According to GGA-PBEsol, the Ir-Co-Cu-Al compound IrCo2Cu2Al10 (space group P4mm) (+3% biaxial strain in the (001) plane) has a lattice parameter along the a axis of 4.299 Å, a cell parameter along the c axis of 13.19 Å, a density ρ of 4.815 g/cm3, an average nearest-neighbor distance of 2.505 Å, a shortest bond length from Cu to its first coordination sphere of 2.518 Å and a longest Cu bond length in the first coordination shell of 2.695 Å. At the r²SCAN level, Mg5HgS6 (magnesium mercury sulfide) (space group P3m1) shows an average volume per atom of 23.2 A^3/atom. At the HSE06@PBE level, Ba2GaTaO6 (barium gallium tantalum oxide) (space group P4/mmm) shows a calculated smallest direct gap of 3.538 eV. At the GGA-PBEsol level, Cd4GeSiO8 (space group P3m1) (on the lattice of Zn4GeSiO8) shows an average nearest-neighbor distance of 1.790 Å and an average distance from the Cd site to its 6 nearest neighbors of 2.164 Å. At the DFT-LDA level, perovskite TlMnF3 (+0.75% uniaxial strain along [001]) (remark: doubtful) shows a CBM effective mass of 0.47 m_e. According to GFN1-xTB (tight binding), InGa4ScN6 (space group Cm) has a bulk modulus K of 99 GPa. According to HSE, Cs3MgBr5 (cesium magnesium bromide) (space group I4/mcm) has a calculated E_g of 5.09 eV. According to GGA-PBEsol, SiO2 (space group P213) (-1.2% uniaxial strain along [110]) has a strain energy per atom of 0.675 meV/atom and an applied uniaxial stress (σ > 0 for tension) of -0.692 GPa. According to LAK, ordered KCl0.75Br0.25 (space group Pmmm) (+2.4% biaxial strain in the (010) plane) has a calculated E_g of 5.72 eV. According to MACE-MPA-0 (machine-learned potential), HfSiC2 (space group R3m) has a C11 of 175.8 GPa, a C12 of 139.4 GPa, a C13 of 104.5 GPa, a C33 of 288.0 GPa and a C44 of -9.86 GPa. According to GGA-PBE, the Y-Co-Ga compound YCoGa5 (space group P4/mmm) (at 6 GPa) has a lattice parameter along the a axis of 4.141 Å, a cell parameter along the c axis of 6.705 Å, a density ρ of 7.169 g/cm3, an average nearest-neighbor distance of 2.574 Å, a shortest bond length from Co to its first coordination sphere of 2.432 Å and a longest Co bond length in the first coordination shell of 2.432 Å. When YCoGa5 (HoCoGa5 type, P4/mmm) at ambient pressure is measured, a = 4.218, c = 6.805 Å. At the r²SCAN level, TaNbC2 (space group Pm) shows an average distance from the C site to its 5 nearest neighbors of 2.203 Å. According to DFT-LDA, BaSrZr2O6 (barium strontium zirconium oxide) (space group Pmm2) has an average volume per atom of 14.1 A^3/atom. At the GGA-PBEsol level, Ca2HfZrO6 (space group P4/mmm) (on the lattice of Sr2HfZrO6) (remark: doubtful) shows a reciprocal of the direction-averaged inverse hole effective mass of 1.307 m_e. At the GGA-PBEsol level, CsGeFI2 (space group Pm) shows an average volume per atom of 36.5 A^3/atom. At the PBE+D3(BJ) level, Zn6S5Se (space group P3m1) shows a formation energy of -0.83 eV/atom. At the Stillinger-Weber (force field) level, wurtzite GaN (space group P63mc) (+1% uniaxial strain along [1-100]) (remark: without LO-TO splitting) shows a top zone-centre optical mode of 864 cm^-1. Experimentally, unstrained GaN (P63mc) has a highest zone-centre phonon of 692 cm⁻¹ (300 K, inelastic x-ray scattering). According to GGA-PBEsol, Sr3AsSb (space group Pm-3m) (at 1.5 GPa) has an average volume per atom of 36.5 A^3/atom. At the GGA-PBEsol level, the Pd-Au-Sn compound PdAuSn8 (space group C222) shows a density ρ of 8.614 g/cm3, an average nearest-neighbor distance of 2.794 Å, a lattice parameter along the a axis of 6.461 Å, a lattice parameter b of 11.51 Å, a cell parameter along the c axis of 6.499 Å and an average distance from the Pd site to its 8 nearest neighbors of 2.788 Å. At the GGA-PBE level, wurtzite AlAs shows a calculated E_g of 1.72 eV. In experiments on AlAs (F-43m), the band gap is 2.16 eV (approximate). According to GGA-PBE, Ga2Al3N4As (space group R3m) has an average volume per atom of 13.4 A^3/atom. According to GGA-PBEsol, vacancy-ordered double perovskite Cs2ZrI6 has an average volume per atom of 42.6 A^3/atom. At the SevenNet-0 (machine-learned potential) level, CsCuCl3 (cesium copper chloride) (space group C2221) (+1% biaxial strain in the (001) plane) shows an average volume per atom of 29.4 A^3/atom. Experimentally, unstrained CsCuCl3 (P6122) has a volume of 26.94 Å³/atom (diffraction). According to GGA-PBEsol, rock-salt AgBr (space group Fm-3m) (started as rocksalt) has a polycrystalline longitudinal elastic wave velocity v_l of 3.123 km s⁻¹, a polycrystalline shear wave velocity of 1.245 km s⁻¹ and a Debye temperature from elastic constants of 148.0 K. In experiments on it, the longitudinal speed of sound is 3.06 km/s (low temperature, LA phonon velocity near zone centre) and the Debye temperature is 140 K (calorimetric).